Simulation summary

[HISS] SnGeSeTe (R3m), (010) face, 6.3 Å film (remark: doubtful: it includes the strain energy of another functional's geometry): surface energy σ = 0.33 J m⁻²
[HSE06] RuCs4O4 (I4/m) (remark: not the ground state): formation enthalpy = -1.18 eV atom⁻¹
[r2SCAN] ZnCd4S4Te (I-4m2), Br incorporated on the S sublattice (Br(S)) (next to 4 Cd), 1 in 12: energy of substitution = 1.10 eV
[PBEsol] CuPdCa3, (010) film, about 8 Å thick (on the ordered crystal's own axes): WF = 2.98 eV
[PET-OMat-S (machine-learned potential)] Cu4PtRh (P4/mmm): lowest q = 0 optical phonon frequency ν_opt (minus sign if imaginary) = 74.68 1/cm
[HSE06] wolframite-type TaScO4, Cu incorporated on the Sc sublattice (Cu(Sc)), 1 in 4: unit cell dimension a = 4.746 Å, lattice parameter b = 5.649 Å, c-axis length = 5.079 Å, mean distance between the dopant and its 6 nearest neighbours = 2.023 Å, volumetric strain based on volume per atom = -2.344 %
[HSE12s] Al2Sm2SrO7 (I4/mmm) (remark: doubtful: the run may have ended in a false, metastable or unconverged electronic or spin state): calculated widest gap in the density of states around EF = 2.451 eV, calculated highest occupied to lowest unoccupied eigenvalue gap = 0.000 eV
[BLYP] ZrHfSr2O6 (P4/m): cell volume per atom = 14.6 Å^3/atom
[r2SCAN] Sr2CoNbO6 (Fm-3m): unit cell dimension a = 7.770 Å
[r2SCAN-L] Ti8Si2C3N3 (P-3m1), Zr substituting for Ti (next to 6 N), 12.5% Zr: density of states N(E) averaged over approximately EF ± 0.4 eV = 0.331 states/eV per atom
[r2SCAN] InCuAu (I4mm), Zn incorporated on the Cu sublattice (Zn(Cu)), 1 in 9: density of states N(E) averaged over approximately EF ± 0.4 eV = 0.292 states/eV per atom
[LDA] NiCoRu (I4mm): density of states N(E) averaged over approximately EF ± 0.2 eV = 1.530 states/eV per atom, mean magnitude of the group velocity on the Fermi surface = 2.916 10⁵ m/s, spin polarisation near the Fermi level = -9.85 %, highest spin magnetic moment among all atomic sites = 1.120 μ_B
[HSE06] K3BiO4 (P-1), (100) surface, 12.1 Å film: ionization energy = 5.39 eV
[r2SCAN+rVV10] SnSe (P21/m): cell volume per atom = 26.8 Å^3/atom [experimental value: SnSe (Fm-3m): volume = 27.27 Å³/atom (diffraction)]
[PBEsol] Ga3Ir4Mn (I4/mmm), Fe incorporated on the Mn sublattice (Fe(Mn)), 1 in 4: density of states N(E) averaged over approximately EF ± 0.4 eV = 0.408 states/eV per atom, spin polarisation near the Fermi level = 7.17 %, total spin moment ms of the cell = 17.86 μ_B, highest spin magnetic moment among all atomic sites = 3.598 μ_B
[HSE06] Al4Cu3Ag2Ti (Cm), (010) face, 6.2 Å film: WF = 4.20 eV
[PBEsol] AlInMg (I4mm), neutral In-site vacancy (V(In)), 27-atom cell, from the pure elements (remark: doubtful): formation energy E_f = 0.66 eV
[HSE06] Be4Li3NaSb4 (I4mm): cell volume per atom = 18.9 Å^3/atom
[r2SCAN] AgAl (P63/m): calculated energy gap = 0.00 eV
[PBEsol] SnAg3Ba (I4mm), (100) face, 5.0 Å film: WF = 3.46 eV
[HSE06] Sc2CrF8 (C2/m), (110) surface, 15.3 Å film: highest spin magnetic moment among all atomic sites = 3.321 μ_B
[rSCAN] AgKCO3 (Pcca), neutral O interstitial (O(i)), 24-atom cell: total spin moment ms of the cell = 2 μ_B, highest spin magnetic moment among all atomic sites = 0.727 μ_B
[PBEsol] Co3Ti2Sc (P4/mmm), Fe incorporated on the Co sublattice (Fe(Co)) (13-fold site), 1 in 12: energy of substitution = 0.14 eV
[LDA] Nb5Al3, (101) film, about 11 Å thick, with Hf for the outermost Nb: density of states N(E) averaged over approximately EF ± 0.2 eV = 0.915 states/eV per atom
[PBEsol] VWO4 (Pmn21), (100) face, 7.0 Å film (remark: doubtful): WF = 4.50 eV
[SevenNet-0 (machine-learned potential)] SnLaMg (P63/mmc), In incorporated on the Mg sublattice (In(Mg)), 1 in 12: energy of substitution = -0.04 eV
[HSEsol] FeSc2S4 (I41/amd), neutral Sc-site vacancy (V(Sc)), 28-atom cell: total spin moment ms of the cell = 19 μ_B
[PBEsol] AlBAs2 (P-4m2), (100) face, 12.8 Å film (remark: doubtful): WF = 4.69 eV
[mBEEF] TlLi2Cl3 (Immm), (010) face, 5.1 Å film (remark: doubtful: it includes the strain energy of another functional's geometry): surface energy σ = 0.09 J m⁻²
[HSE06] Zn3Cd5Se8 (Cm), neutral Zn-site vacancy (V(Zn)) (site 2 of 3), 32-atom cell: calculated widest gap in the density of states around EF = 1.645 eV, calculated highest occupied to lowest unoccupied eigenvalue gap = 0.000 eV
[HSE06] Zn4CoHf5 (P4/mmm): density of states N(E) averaged over approximately EF ± 0.2 eV = 0.311 states/eV per atom
[HSE06] La3Al4 (Immm): cell volume per atom = 28.1 Å^3/atom